Crystal  Space group  System  Functional  Remark  Result  lab value
cubic perovskite SrNbO3  Pm-3m, no. 221  biaxially strained by -2.25% in the (001) plane  DFT (PBE)  -  mean atomic volume 12.9 Å³/atom  unstrained SrNbO3 (Pnma): volume = 13.07 Å³/atom (diffraction)
Ta2O5  Pmm2  +1% biaxial strain in the (100) plane  DFT (PBE)  -  first-shell O bond distance (max.) 2.202 angstrom; strain perpendicular to the (100) plane -0.177 %  -
Mo2ReS3Se3  -  2D sheet, biaxially strained in plane by +1.5%  LDA+SOC  -  computed energy gap 0.00 eV  -
AuZr2  I4/mmm, no. 139  -  DFT-LDA  -  near-Fermi-level density of states (DOS, window half-width ≈ 0.2 eV) 0.539 states/eV per atom; mean Fermi velocity ⟨vF⟩ 4.366 10⁵ m/s  -
Si3C  P-4m2, no. 115  biaxially strained by +1.2% in the (001) plane  DFT (r2SCAN)  -  lowest Γ-point phonon frequency excluding acoustic modes (imaginary reported as negative) 206.0 cm⁻¹  -
Na2Si2O5  Ccc2  -  DFT (r2SCAN)  -  computed direct band gap 4.986 eV  -
CoB  Cmcm  +2.4% uniaxial strain along [100]  rev-vdW-DF2  without LO-TO splitting  top zone-centre optical mode 693 cm⁻¹  -
Sr4MoMn3O12  P4/mmm, no. 123  -  DFT (r2SCAN)  -  maximum site-projected spin moment 3.710 μB  -
AuBiH4  Cmmm, no. 65  pressurized to 4.5 GPa  PBE+D3(BJ)  -  a-axis length 6.262 angstrom; cell parameter along the b axis 6.716 angstrom; crystallographic density Dx 9.857 g/cc; shortest Bi–neighbor distance in the first coordination shell 2.121 angstrom; first-shell Bi bond distance (max.) 2.121 angstrom; ΔV/V -8.968 %  -
BiSbTe3  R3m  -  PBEsol+D3  without LO-TO splitting  top zone-centre optical mode 162 cm⁻¹  BiSbTe3 (alloy, R-3m): highest zone-centre phonon = 155.5 cm⁻¹ (Raman)
InGaSe2  -  2D sheet  DFT (PBEsol)  -  hole effective mass (harmonic mean over directions) 3.174 m₀  -
HgZnTe2  R3m  +3% biaxial strain in the (0001) plane  DFT (PBEsol)  -  lowest Γ-point phonon frequency excluding acoustic modes (imaginary reported as negative) 27.80 cm⁻¹  -
LaGe2  P6/mmm, no. 191  -  DFT (PBEsol)  -  lowest Γ-point phonon frequency excluding acoustic modes (imaginary reported as negative) 26.01 cm⁻¹  -
InAl2N3  Immm  on the lattice of GaAl2N3  DFT (PBE)  -  conduction-band effective mass 0.37 m₀  -
SiSn  Pmma, no. 51  under uniaxial strain of -3% in the [010] direction  DFT (r2SCAN)  doubtful: the k-mesh, or the interpolation on it, may be too coarse  lowest Γ-point phonon frequency excluding acoustic modes (imaginary reported as negative) -46.43 cm⁻¹  -
BaCaZr2O6  Fm-3m  -  DFT (r2SCAN)  -  lowest Γ-point phonon frequency excluding acoustic modes (imaginary reported as negative) -191.4 cm⁻¹  -
cubic TiH2  -  -  DFT (r2SCAN)  -  mean atomic volume 7.1 Å³/atom  volume = 7.25 Å³/atom (diffraction)
MgZnO2  P3m1, no. 156  (0001) plane strained biaxially by +3.6%, remaining dimensions unchanged  rigid-ion Morse (force field)  -  strain-induced change in total energy 27.43 meV/atom; mean in-plane stress σ∥ (positive = tensile) 9.451 GPa  -
NaCrSe2  R-3m, no. 166  under uniaxial strain of +1.5% in the [1-100] direction  DFT (r2SCAN)  doubtful  conduction-band effective mass 0.45 m₀  -
MnP-type FeP  Pnma  -1.5% biaxial strain in the (001) plane, other dimensions held  PET-OMat-S (machine-learned potential)  -  strain-induced change in total energy 7.776 meV/atom; mean in-plane stress σ∥ (positive = tensile) -7.645 GPa  -
W2MoO9  Cmmm, no. 65  pressurized to 7.5 GPa  RPBE  -  mean atomic volume 14.8 Å³/atom  -
Ta3NbSe10  Cm  -  PBEsol0  -  computed energy gap 0.00 eV  -
Fe6CoNi  Amm2, no. 38  -  DFT (PBEsol)  -  heat of formation 0.02 eV/atom  -
baddeleyite-type HfO2  -  -  DFT (PBEsol)  doubtful; without LO-TO splitting  top zone-centre optical mode 768 cm⁻¹  highest zone-centre phonon = 774 cm⁻¹ (monoclinic, highest Raman-active mode, Raman spectroscopy)
HfZr3C2N2  Cm, no. 8  (100) plane strained biaxially by +1.5%, remaining dimensions unchanged  DFT (PBE)  -  mean nearest-neighbor separation 2.328 angstrom; shortest Zr–neighbor distance in the first coordination shell 2.331 angstrom; first-shell Zr bond distance (max.) 2.381 angstrom  -
GaAl3N4  Cc  -  SevenNet-l3i5 (machine-learned potential)  -  mean atomic volume 10.9 Å³/atom  -
Sc2AlBiO6  R3, no. 146  biaxially strained by +2% in the (0001) plane  PET-MAD-S 1.6 (machine-learned potential)  -  strain-induced change in total energy 10.52 meV/atom; mean in-plane stress σ∥ (positive = tensile) 7.252 GPa  -
MgSnO2  P4mm, no. 99  -  PBE+D3(BJ)  -  mean atomic volume 17.0 Å³/atom  -
LaCuOS  P4/nmm, no. 129  -  hybrid DFT (HSE06)  -  computed direct band gap 2.994 eV  optical gap = 3.14 eV (tetragonal, direct)
Mg2TiSnO6  R3, no. 146  biaxially strained by -1.2% in the (10-10) plane  PET-MAD-S 1.6 (machine-learned potential)  -  strain-induced change in total energy 2.893 meV/atom; mean in-plane stress σ∥ (positive = tensile) -3.629 GPa  -
FeCo2Ni  Pmm2, no. 25  -  MEAM (force field)  -  incompressibility 205 GPa  -
As2Se3  C2/m, no. 12  -  revPBE+D3(BJ)  -  conduction-band effective mass 0.18 m₀  As2Se3 (phase not stated): electron mass = 0.36 m_e